DFT results

Formula; Space group; Case; Functional; Remark; Result; lab value
PbGeF2I2; R-3m, rhombohedral; -; rev-vdW-DF2; -; volume 25.7 Å³ per atom; -
Cr2AgTe4; Fd-3m, cubic; -; PET-OMat-S (machine-learned potential); -; volume 27.2 Å³ per atom; volume = 26.25 Å³/atom (diffraction)
Zr2Se3S; -; sheet, +1.5% biaxial strain in its plane; GFN1-xTB (tight binding); -; calculated lowest direct band-gap energy E_dir 0.755 eV; -
La2PtTiS6; Fm-3m, cubic; in the La2NiTiS6 lattice; PBE; -; DOS near EF (about ±0.2 eV) 0.396 states/eV per atom; -
WMo3N4; P-6m2; -; PBE; -; DOS at the Fermi level 0.336 states/eV per atom; -
A15 V3Ir; Pm-3n, cubic; -; optB86b-vdW; -; DOS near EF (about ±0.2 eV) 0.707 states/eV per atom; -
VS2; -; sheet; PBE; -; work function Φ 5.90 eV; -
delta-HfN; -; -; PBEsol; -; volume 11.4 Å³ per atom; volume = 11.53 Å³/atom (diffraction)
Sc2GaAl2Sb5; Imm2; -; PBEsol; -; harmonic average of the effective mass of holes over crystal directions 0.342 m_e; -
SnGe3Si8; P3m1; -; PBEsol; -; ΔEf 0.07 eV per atom; -
AuCu3-type YSn3; Pm-3m; -; WC; -; ⟨vF⟩ 7.192 10⁵ m/s; -
ZrTiGe2Si2; C2; +3% biaxial strain in the (001) plane, other dimensions held; PBEsol; -; calculated band gap 0.00 eV; -
InGa3Al2P6; Cm, monoclinic; +2.4% (100) biaxial strain, out-of-plane dimension fixed; HSE06@PBE; -; calculated band gap 1.82 eV; -
cubic BaZrO3; Pm-3m; -; CHGNet 0.3.0 (machine-learned potential); without LO-TO splitting; maximum zone-center phonon frequency (no LO-TO splitting) 468 cm-1; highest zone-centre phonon = 516 cm⁻¹ (cubic perovskite, single crystal, infrared reflectivity with Kramers-Kronig analysis)
In2Ga5As2Sb5; Cm, monoclinic; -; PBE; doubtful: it includes the strain energy of another functional's geometry; ΔEf -0.16 eV per atom; -
T-phase BiFeO3; -; +1.6% (001) biaxial strain; rev-vdW-DF2; -; strain perpendicular to the (001) plane -2.181 %; -